Crystal; Symmetry; Case; Method; Remark; Result; expt.
Cs2SrV4O12; P4/mmm, #123; ε = +3% along [001], all other strain components zero; AM05; -; mean electron effective mass 2.38 m_e; -
ordered SnS0.5Se1.5; P-3m1, #164; -1% uniaxial strain parallel to [1-100]; PBE+D3(BJ); -; calculated band gap 0.5 eV; -
ordered W0.5Mo0.5S2; P-6m2, #187; -; PBE+D3(BJ); -; "lattice constant a 3.151 Å; lattice constant c 12.10 Å; density 6.513 g/cm³; mean distance to the nearest neighbour 2.404 Å"; -
NbO2F; P4/mmm, #123; -; GW (G0W0 from PBE); -; calculated smallest direct gap 3.304 eV; NbO2F (alloy, Pm-3m): band gap 3.29 eV (UV-vis diffuse reflectance)
orthorhombic KNbO3; -; +2% equibiaxial strain in (100); PET-OMat-S (machine-learned potential); -; "energy relative to the unstrained cell 3.548 meV/atom; mean in-plane stress, positive in tension 1.829 GPa"; -
cubic LaAlO3; Pm-3m; -; PBE+D3; -; volume 11 Å³/atom; volume 11.08 Å³/atom (diffraction)
LiCu3Al4O8; C2, #5; -; PBE; -; mean electron effective mass 0.64 m_e; -
B3N2Sb; P31m, #157; -; mBJ; -; mean electron effective mass 0.38 m_e; -
wurtzite MnO; P63mc; spins ferromagnetic; LAK; doubtful: it includes the strain energy of another functional's geometry; formation energy -2.0 eV/atom; MnO (cubic, Fm-3m): formation enthalpy -385.1 kJ/mol, or -1.996 eV/atom (298 K)
AgZn2GaO4; P2/m, #10; under 2 GPa; HSE06@PBE; -; calculated smallest direct gap 2.567 eV; -
NbRhCo2; P4/mmm, #123; -; PBEsol; -; formation energy -0.3 eV/atom; -
wurtzite GeC; P6_3mc, #186; -; HSE06; -; calculated band gap 3.2 eV; -